First-principles data

r²SCAN gives In₃Ga₅As₈ [#1] a cell length a of 4.118 angstrom, a b of 7.135 angstrom and a unit-cell parameter c of 14.32 angstrom.
GGA-PBEsol predicts that a (112̄0)-oriented KZnP surface [#187] (12.1 Å film) has a calculated smallest valence-to-conduction band gap at the same k-point of 1.249 eV.
MACE-MPA-0 (machine-learned potential) predicts that Ba2PtNi [R3m] has an atomic volume of 37.3 Å³ per atom.
r²SCAN gives a (111)-oriented Ni₆Zn₂N surface [#225] (4.2 Å film) a surface energy per unit area of 2.01 J/m².
vdW-DF-C09 gives a neutral Sn vacancy defect (Vac_Sn) (site 1 of 2) in Sn₃Se₄ [#166] (28-atom cell) a mean density of states in a window of roughly ±0.4 eV centred on EF of 0.437 states/eV per atom.
HISS gives a sheet of SnBiSbTe₄ an electron affinity of 4.29 eV.
HSE gives a (010)-oriented Na₂PtS₂ surface [#71] (16.5 Å film) (remark: doubtful: it includes the strain energy of another functional's geometry) a surface energy per unit area of 0.47 J/m².
OFR2 predicts that a (100)-oriented SrCu₂AsSb surface [#129] (8.8 Å film) (remark: doubtful) has a mean density of states in a window of roughly ±0.2 eV centred on EF of 0.497 states/eV per atom.
HSE12s gives a (100)-oriented Mg₄Zr₅ surface [#139] (18.8 Å film) a calculated band gap Eg of 0.00 eV.
r2SCAN+rVV10 predicts that a (001)-oriented ScNiAl₂ surface [#63] (10.0 Å film) has a mean density of states in a window of roughly ±0.2 eV centred on EF of 0.562 states/eV per atom.
HSE predicts that a (110) film of Tl₅BiTe₄ (about 9 Å thick (on the ordered crystal's own axes), with Ag for the outermost Tl) has a calculated band gap Eg of 1.35 eV.
MS1 gives Ga substituting for Zn (Ga_Zn) in Sr₄Zn [#139] (1 in 5) (remark: doubtful: it includes the strain energy of another functional's geometry) an energy of substitution of -0.47 eV.
GGA-PBEsol predicts that a (110)-oriented Y₃Au₂Zn surface [#123] (5.0 Å film) has a work function Φ of 3.36 eV.
N12 predicts that a (110)-oriented Mg₂NbIr surface [#216] (4.5 Å film) has a work function Φ of 3.51 eV.
PET-OMat-S (machine-learned potential) gives the (001) surface of Rh4Pd [Immm] (6.7 Å film) a surface energy per unit area of 2.28 J/m².
HSE predicts that Cu₃Nb₂O₈ [#2] (remark: not the ground state) has a calculated widest gap in the density of states around EF of 2.930 eV, a calculated energy of the lowest unoccupied state relative to the highest occupied state of 2.930 eV and a highest spin moment of any atom of 0.761 Bohr magnetons. Experimentally, it has an ordered moment of 0.89 μB (triclinic, polar helicoidal magnetic phase, powder, for Cu, 1.6 K). Experimentally, Cu3Nb2O8 (P-1) has a band gap of 2.5 eV (film, 145 nm, 295 K, UV-vis absorption edge).
r²SCAN predicts that a (010)-oriented W₂GeSi₃ surface [#11] (9.1 Å film) has a surface energy per unit area of 2.24 J/m².
GGA-PBEsol gives a (001)-oriented Ti₂Pt₃ surface [#63] (4.6 Å film) a surface energy per unit area of 1.75 J/m².
LDA gives Ba₂CuO₃ [#71] a calculated band gap Eg of 0.00 eV.
HSE predicts that Hg₂ZnTe₃ [#9] has a formation energy of -0.39 eV atom⁻¹.
LDA predicts that Ru substituting for Al (site 1 of 7) in Al7P5Sb2 [Cm] (1 in 21) (remark: doubtful: the moment doesn't fit the electron count, so bands are partly filled on this k-mesh) has a total magnetization of the cell of 1.231 Bohr magnetons and a highest spin moment of any atom of 0.559 Bohr magnetons.
HSE06+D3(BJ) gives a neutral Pt antisite on the Se site (Pt_Se) (site 1 of 4) in TaPt₃Se₈ [#164] (36-atom cell, from the pure elements) (remark: doubtful: it includes the strain energy of another functional's geometry) a formation energy of 2.01 eV.
r²SCAN predicts that the (100) surface of W6Mo [Fmmm] (7.9 Å film) has a mean density of states in a window of roughly ±0.2 eV centred on EF of 0.812 states/eV per atom.
r²SCAN gives the (110) surface of SrReF6 [Fm-3m] (9.2 Å film) an electron affinity of 4.18 eV.